Simulation summary

* Pd$_{3}$Nb$_{2}$Se$_{8}$ (#55): DFT (PBE) atomic volume 24.3 Å³ per atom
* HgBa$_{2}$CdO$_{4}$ (#123), fixed HgBa$_{2}$CuO$_{4}$ cell: DFT (PBEsol) mean nearest-neighbor separation 2.180 angstrom, mean bond length between the Cd site and its 4 nearest neighbours 1.938 angstrom
* Mo$_{3}$S$_{5}$Te, free-standing 2D crystal: HSE06 hybrid DFT (remark: doubtful) electron affinity 3.42 eV
* Li2AsPS6 (Cm), +3% biaxial strain in the (100) plane: PET-OMat-S+D3(BJ) (machine-learned potential) atomic volume 20.7 Å³ per atom
* γ-TiH (#131): r2SCAN meta-GGA atomic volume 9.9 Å³ per atom
* Ga$_{2}$PAs (#115), fixed In$_{2}$PAs cell: DFT (PBE) mean nearest-neighbor separation 2.616 angstrom, mean bond length between the Ga site and its 4 nearest neighbours 2.630 angstrom
* ZnSnO$_{2}$ (#99): HSE06@PBE theoretical VBM–CBM gap 2.33 eV
* Al$_{2}$SbAs (#31): PBE+D3(BJ) electron band mass 0.35 m₀
* HfZr$_{2}$Nb$_{2}$O$_{10}$ (#166), (0001) in-plane biaxial strain of -1%: vdW-DF-C09 (remark: doubtful) DOS near E$_{F}$ (about ±0.4 eV) 0.514 states/eV per atom
* NbZr$_{3}$O$_{8}$ (#25): SevenNet-0 (machine-learned potential) formation energy per atom -3.07 eV/atom
* KMnVF6 (Imma): r2SCAN meta-GGA total magnetic moment per atom 0.00 μ_B/atom
* VO$_{2}$ (#26): DFT (PBE) (remark: not the ground state; doubtful: the cell's symmetry or starting geometry may have kept it from a lower structure) atomic volume 11.0 Å³ per atom; vs experiment: VO2 (P21/c): volume 9.79 Å³/atom (diffraction)
* AlCu (#59), (010) in-plane biaxial strain of +2.4%: EAM (force field) (remark: doubtful: it relaxed to a cell whose proportions differ from the given one's by over 8%) lowest optical-branch frequency at the BZ center (negative for an imaginary mode) 104.7 cm-1
* lautite (CuAsS) (Pnma), +2% biaxial strain in the (001) plane: revTPSS DOS near E$_{F}$ (about ±0.4 eV) 0.112 states/eV per atom
* In2AlP2As (P3m1), at 0.5 GPa: DFT (PBE) lowest optical-branch frequency at the BZ center (negative for an imaginary mode) 51.00 cm-1
* CaAgNiP$_{2}$ (#119): r2SCAN meta-GGA (remark: doubtful: it includes the strain energy of another functional's geometry) formation energy per atom -0.57 eV/atom
* WC-type MoC: DFT (PBE) cell length a 2.917 angstrom, cell length c 2.828 angstrom, density 8.605 g/cm³, mean nearest-neighbor separation 2.199 angstrom, shortest center-to-vertex distance in the Mo coordination polyhedron 2.199 angstrom, maximum first-shell bond length around molybdenum 2.199 angstrom; vs experiment: a = 2.898, c = 2.809 Å (WC type, 298 K), density 8.7 g/cm³ (γ, hexagonal)
* LaAuAl$_{3}$ (#107), under an applied pressure of 1.5 GPa: DFT (PBEsol) cell length a 4.315 angstrom, cell length c 10.81 angstrom, density 6.880 g/cm³, mean nearest-neighbor separation 2.645 angstrom, shortest center-to-vertex distance in the La coordination polyhedron 3.209 angstrom, maximum first-shell bond length around lanthanum 3.925 angstrom; vs experiment: LaAuAl3 (I4mm) at ambient pressure: a = 4.366 Å (295 K)
* RbSO2F (rubidium fluorosulfite) (P21/m), +2% biaxial strain in the (001) plane: SevenNet-0 (machine-learned potential) energy difference ΔE with respect to the unstrained lattice 1.480 meV per atom, average in-plane stress (σ$_{xx}$ + σ$_{yy}$)/2 (tensile > 0) 0.551 GPa
* AgNiCuBi (#156), fixed AgAuCuBi cell: WC DOS near E$_{F}$ (about ±0.2 eV) 0.486 states/eV per atom
* Na$_{2}$Bi$_{2}$S$_{3}$Se (#44), ε_[010] = -3.6%, uniaxial: PET-OMat-S (machine-learned potential) atomic volume 24.3 Å³ per atom
* stishovite (SiO$_{2}$), ε_[110] = +1.2%, uniaxial: DFT (PBEsol) atomic volume 7.9 Å³ per atom; vs experiment: unstrained SiO2 (P42/mnm): volume 7.77 Å³/atom (300 K, diffraction)
* ZrTiC2 (C2/m): DFT-LDA DOS near E$_{F}$ (about ±0.2 eV) 0.150 states/eV per atom
* InAl2SbAs2 (Imm2): DFT (PBEsol) atomic volume 26.5 Å³ per atom